{"compound": "BiGa2S4", "space_group": "P4/nnc", "system": "temperature: 600, bands: hse06, carriers: electrons, doping: 19", "method": "strained cells' levels (r2SCAN, without spin-orbit coupling)", "deformation potential constant E_1 for electrons [eV]": 1.5}
{"compound": "tetragonal double perovskite GaSr2SbO6", "method": "DFT-r2SCAN", "E_form [eV/atom]": -2.46}
{"compound": "SnZrS3(1 0 1) surface", "space_group": "Pnma, #62", "method": "r2SCAN+rVV10", "surface energy σ [J m⁻²]": 0.28}
{"compound": "CdTe", "space_group": "F-43m, #216", "system": "temperature: 300", "method": "Boltzmann equation in PET-MAD, on a structure that the potential relaxed and DFT didn't", "average lattice thermal conductivity at 300 K from the Boltzmann transport equation with a machine-learned potential [W/(m·K)]": 5.54, "largest principal value of the lattice thermal conductivity tensor at 300 K (machine learning interatomic potential, phonon BTE) [W/(m·K)]": 5.54, "lattice thermal conductivity along the least conductive direction at 300 K (BTE, machine-learned potential) [W/(m·K)]": 5.54, "lattice thermal conductivity anisotropy ratio κ_max/κ_min at 300 K (BTE, machine-learned potential)": 1.00, "average isotopically pure lattice thermal conductivity at 300 K (BTE, machine-learning potential) [W/(m·K)]": 5.67, "mean relative phonon linewidth at 300 K (BTE, machine-learning potential) [%]": 3.13, "expt.": "thermal conductivity 7.5 W/(m K) (300 K)"}
{"compound": "HfMnSr2O6", "space_group": "I4/m, #87", "method": "Boltzmann equation in r2SCAN+U", "relative contribution of phonon coherences to the lattice thermal conductivity at 300 K (BTE, r2SCAN+U) [%]": 12.11, "average phonon linewidth-to-frequency ratio at 300 K from the Boltzmann transport equation with r2SCAN+U [%]": 2.72}
{"compound": "YScAl2C2O2", "space_group": "R-3m", "method": "DD-r2SCANH with spin-orbit coupling", "minimum direct energy gap less the fundamental gap with the dielectric-dependent hybrid DD-r²SCANH [eV]": 1.24}
{"compound": "V3NaO7", "space_group": "Pmmn, #59", "system": "gap: HSE06, wavelength: 193, period: 100, width: 30, height: 150", "method": "Meep, on r2SCAN+U with the gap of HSE06", "WGP extinction ratio at 193 nm [dB]": 26.4, "wire grid polarizer transmission (193 nm) [%]": 25}
{"compound": "WNb2Zr", "space_group": "Fm-3m, #225", "method": "DFT-r2SCAN", "root mean square Fermi velocity [10⁵ m/s]": 5.31, "ħω_p,a [eV]": 7.70, "Drude plasma frequency for E ∥ b [eV]": 7.70, "Drude plasma frequency for E ∥ c [eV]": 7.70}